Within PBEsol, Ni5GeAs (P4/mmm) is found to have a ΔEf of -0.3 eV atom⁻¹.
Within HSE06, HgSe (P3221) (-0.75% uniaxial strain along [1-100]) is found to have a calculated smallest direct gap of 2.110 eV. When unstrained HgSe (F-43m) is measured, the band gap is 0.0 eV (zero-gap material).
Na2InAlSeS3 (P1) was studied in PET-OMAD-S (machine-learned potential), where its GH equals 8.53 GPa, its E_VRH equals 23.25 GPa, its highest zone-center phonon frequency of the computed cell equals 437.5 cm⁻¹, its mixing energy relative to Na2InAlSe4 and Na2InAlS4 in the I-4 structure equals 0.578 meV per atom, its νH equals 0.363 and its polycrystalline P-wave velocity equals 3.625 km/s.
SiAsS (P-1) was studied in GLLB-SC, where its calculated VBM–CBM gap equals 2.3 eV.
Within HSE12, PtF2Br2 (Cmmm) is found to have a calculated VBM–CBM gap of 1.7 eV.
LaNiO2 (P4/mmm) (-3% biaxial strain in the (100) plane) was studied in PBEsol+DMFT (remark: doubtful: the differences between the cells may be largely numerical noise or rounding), where its mass enhancement m*/m equals 9.049.
ZrCuAg2 (I4/mmm) was studied in PBEsol, where its atomic volume equals 17 A^3/atom.
Within PBEsol, K4InI3Br2 (C2/m) (+1% uniaxial strain along [010]) (remark: without LO-TO splitting) is found to have a highest-frequency Γ mode without LO–TO splitting of 124 cm⁻¹.
Within PBEsol, Y3Sb2Te (P-3m1) is found to have a frequency of the lowest Γ-point optical mode (negative values denote imaginary frequencies) of 82.92 cm⁻¹, a basal-plane resistivity due to electron-phonon scattering at 300 K of 20.47 μΩ cm, a c-axis ρe-ph at 300 K of 23.55 μΩ cm, an electron-phonon mass enhancement parameter λ of 0.225 and an electron mean free path at 300 K of 11.79 nm.
Within PBEsol, ordered Sn0.25Ge0.375Si0.375 (Cmm2) is found to have a bulk modulus K of 67 GPa.
Cd3Ir2Ag (P4/mmm) was studied in AM05, where its density of states N(E) averaged over approximately EF ± 0.2 eV equals 0.380 states/eV per atom.
Within r2SCAN, HgGaAlTeSe3 (P1) is found to have an atomic volume of 28 A^3/atom.
BaSnO3 (R-3) was studied in LDA, where its atomic volume equals 16 A^3/atom. Measurements on BaSnO3 (Pm-3m) find a volume of 13.87 Å³/atom (diffraction).
Within r2SCAN, HfV3 (Fm-3m) is found to have a ρ of 9.002 g/cm³, a mean nearest-neighbour distance of 2.708 Å, a lattice parameter along the a axis of 6.253 Å and a mean bond length between the Hf site and its 8 nearest neighbours of 2.708 Å.
Within r2SCAN, Y6Si3Te2S (C2/m) is found to have an average distance from Te to its 6 nearest neighbors of 3.008 Å and an average distance from S to its 6 nearest neighbors of 2.860 Å.
BaAgGa3 (I4mm) (+1.6% biaxial strain in the (001) plane) was studied in HSE06, where its frequency of the lowest Γ-point optical mode (negative values denote imaginary frequencies) equals 63.58 cm⁻¹.
Within LDA+SOC, MgZr2Pd3 (P4/mmm) is found to have a density of states N(E) averaged over approximately EF ± 0.2 eV of 0.845 states/eV per atom.
Li2MgHgN2 (R3m) was studied in HSE06, where its calculated VBM–CBM gap equals 0.3 eV.
MgSnO3 (P21/m) was studied in rigid-ion Morse (force field), where its frequency of the lowest Γ-point optical mode (negative values denote imaginary frequencies) equals 95.05 cm⁻¹.
Within HSE06, PbCO2Cl (C2/m) (+2% biaxial strain in the (010) plane, other dimensions held) is found to have a calculated smallest direct gap of 4.434 eV.
SrGa3Al (I4mm) was studied in PBEsol, where its resistivity ρ at 300 K equals 19 μΩ cm.
Within r2SCAN, Rh3In4 (Cmmm) is found to have a density of states N(E) averaged over approximately EF ± 0.2 eV of 0.442 states/eV per atom.
CdSiP2 (I-42d) was studied in PET-OMAD-S (machine-learned potential) (remark: without LO-TO splitting), where its highest-frequency Γ mode without LO–TO splitting equals 472 cm⁻¹.
Within SG4, TiV2Ga4 (I4/mmm) is found to have an atomic volume of 14 A^3/atom.